Crystal, Space group, System, Method, Remark, Result, measured
HfZrGe₂O₈, I4̄, "Liᵢ× defect, 24 atoms/cell", GGA-PBE, -, maximum atomic displacement in the host lattice 0.183 Å, -
InGaAlAs₃, Imm2, "(100) slab, 8.2-Å-thick slab", r²SCAN, -, calculated band gap 1.23 eV, -
SiO2, Pna21, "neutral Cu interstitial, 24-atom cell", GGA-PBE, -, calculated largest energy gap near the Fermi level 1.444 eV; calculated HOMO-LUMO gap 0.016 eV, undoped SiO2 (phase not stated): band gap = 9.0 eV (indirect)
A-type Lu2O3, P-3m1, "(0001) surface, 11.4 Å film", GGA-PBEsol, -, nearest-neighbor distance averaged over all atoms 2.221 Å; separation of the film's two opposite outermost atomic planes 9.885 Å; shortest interatomic distance 2.144 Å, -
CdHgZnTe₃, Cm, "(010) slab, 9.2-Å-thick slab", GGA-PBE, -, electron affinity χ 4.05 eV, -
ZrCl, R-3m, "sheet, 1 layer", PBE+D3(BJ), -, cleaving energy 0.33 J/m², -
Sb2S3, Pnma, -, PET-OMAD-S+D3(BJ) (machine-learned potential), -, cell volume per atom 21.8 Å3/atom, "volume = 24.22 Å³/atom (128 K, diffraction)"
LuAu₂In, Fm3̄m, "Pb_In defect, 1 out of 8", rVV10, -, "near-Fermi-level density of states (DOS, window half-width ≈ 0.4 eV) 0.365 states/eV per atom", -
CdHgZnS₃, Cm, "(010) slab, 6.1-Å-thick slab", PBE+D3, doubtful: it includes the strain energy of another functional's geometry, surface energy 0.63 J/m², -
CdZnIn₄O₈, F4̄3m, -, GGA-PBEsol, -, cell length a 9.078 Å, -
KRb₅F₆, C2/m, -, PET-MAD-S 1.6+D3(BJ) (machine-learned potential), -, cell volume per atom 21.3 Å3/atom, -
TaNbRu2, P4/mmm, "Zr substituting for Ta, 1 in 8", GGA-PBEsol, -, cell length a 3.049 Å; lattice parameter c 6.717 Å; average bond length at the dopant site (8 nearest neighbors) 2.718 Å; volumetric strain based on volume per atom 0.360 %, -
Ba₃AlNbO₇, I4mm, "Baᵢ× defect, 24-atom host supercell, chemical potentials taken from the elemental phases", SevenNet-0 (machine-learned potential), -, energy of formation 3.59 eV, -
BaPbSSe, R3m, "(112̄0) slab, 4.5-Å-thick slab", GGA-PBE, -, nearest-neighbor distance averaged over all atoms 2.791 Å; separation of the film's two opposite outermost atomic planes 2.126 Å; shortest interatomic distance 2.676 Å, -
Al8P4Sb3As, R3m, -, SevenNet-l3i5 (machine-learned potential), -, cell volume per atom 24.5 Å3/atom, -
HfO₂, Pca2₁, "(100) slab, 5.3-Å-thick slab", DFT-LDA, -, E_vac − E_VBM 7.46 eV, -
LiAsF₆, R3̄, "Fᵢ× defect, 32 atoms/cell", GGA-PBE, -, total spin moment ms of the cell 1 μ_B; largest single-site spin moment (m_max) 0.557 μ_B, -
Hf₂Zr₂Te₅Se₃, -, ultrathin sheet, GGA-PBEsol, -, "near-Fermi-level density of states (DOS, window half-width ≈ 0.4 eV) 0.240 states/eV per atom", -
TaNiAl₂, I4̄m2, -, EAM (force field), doubtful: it relaxed to a cell whose proportions differ from the given one's by over 8%, cell volume per atom 15.2 Å3/atom, -
B2NP, P3m1, "neutral N vacancy, 36-atom cell", GGA-PBEsol, -, calculated HOMO-LUMO gap 0.000 eV, -
AgLi₅AlSn, R3m, "Pb_Ag defect, 1 out of 4", PET-OMAD-S (machine-learned potential), -, substitutional energy 0.53 eV, -
Ge₃Si₃N₈, P6̄, "Si_N× defect (next to 3 Si), 28 atoms/cell", optB86b-vdW, doubtful, total spin moment ms of the cell 0.499 μ_B; largest single-site spin moment (m_max) 0.126 μ_B, -
LiBC5, Amm2, "(010) surface, 3.8 Å film", PBEsol+D3(BJ), -, work function Φ 5.43 eV, -
CrGaS₂Br₂, Pmm2, "ultrathin sheet, 1-layer-thick film", rev-vdW-DF2, -, E_vac − E_VBM 6.05 eV, -